compound  space group  functional  remark  formation energy per atom [eV per atom]  measured
monoclinic Mg3HgRhNi  No. 5  PET-OMat-S (machine-learned potential)  -  -0.24  -
cubic Co3PtMn4  No. 229  r²SCAN+rVV10  -  -0.29  -
monoclinic Ba2HgAsSb  No. 11  vdW-DF3-opt2  doubtful: it includes the strain energy of another functional's geometry  -0.87  -
monoclinic ordered InI0.5Br0.5  No. 12  DFT (PBEsol)  -  -0.57  -
NiCu2Sn  Amm2  PET-OMat-S (machine-learned potential)  -  -0.06  NiCu2Sn (alloy, Fm-3m): formation enthalpy -56.39 kJ/mol (298 K, tin solution drop calorimetry)
Ba5SeS3Te  Cm  DFT (PBEsol)  -  -2.04  -
triclinic In2AlGaSe6  No. 1  PBEsol+D3(BJ)  doubtful: it includes the strain energy of another functional's geometry  -0.53  -
rhombohedral Ba2MgRh  No. 160  DFT (r2SCAN)  -  -0.20  -
orthorhombic PtAg5  No. 65  DFT (PBEsol)  -  0.00  -
triclinic In4AlGaAs4Sb2  No. 1  PET-OMAD-S (machine-learned potential)  -  -0.18  -
Sr2Mg2CdAgSn4  C222  DFT (r2SCAN)  -  -0.47  -
CsRbSe  P42/mmc  mBEEF  -  -1.22  -
W2Mo2Se7S  P1  rVV10  -  -0.58  -
tetragonal V3S2  No. 139  BEEF-vdW  -  -0.73  -
In2Al2P3As  R3m  DFT (r2SCAN)  -  -0.51  -
orthorhombic ScAl2N3  No. 44  DFT (PBEsol)  -  -1.47  -
orthorhombic ZrRuPtZn  No. 47  DFT (r2SCAN)  -  -0.73  -
rhombohedral In3B2AsSb4  No. 160  vdW-DF3-opt1  doubtful: it includes the strain energy of another functional's geometry  0.31  -
orthorhombic Al2BiSbO8  No. 65  DFT (LDA)  -  -2.22  -
Ta6CN2  P312  BEEF-vdW  -  -0.79  -
PbGe2Si2  R3m  DFT (LDA)  doubtful: it includes the strain energy of another functional's geometry  0.26  -
rhombohedral Tl2Ga2AlN5  No. 160  PET-OMAD-S (machine-learned potential)  -  -0.09  -
tetragonal CoNi2Ga  No. 123  mBEEF  -  -0.31  -
orthorhombic Nb2Pd3Pt3  No. 21  PET-MAD-S 1.6 (machine-learned potential)  -  -0.57  -
rhombohedral K3AuSe2  No. 167  DFT (PBEsol)  -  -0.94  -
cubic Sc3Au  No. 223  DFT (r2SCAN)  -  -0.39  -
orthorhombic LaCuGa2Al  No. 44  DFT (r2SCAN)  -  -0.60  -
ZrTaMo2Ge2  P4mm  LAK  doubtful: it includes the strain energy of another functional's geometry  -0.31  -
rhombohedral ScMnFe3Co  No. 160  DFT (r2SCAN)  -  -0.15  -
tetragonal Zn2GeTe4  No. 82  DFT (r2SCAN)  -  -0.33  -
FrRb2Ag3P2  R-3m  hybrid DFT (HSE06)  -  -0.35  -
cotunnite-type calcium hydride  No. 62  SCAN+rVV10  -  -0.70  formation enthalpy -186.3 kJ/mol, or -0.6436 eV/atom (298 K)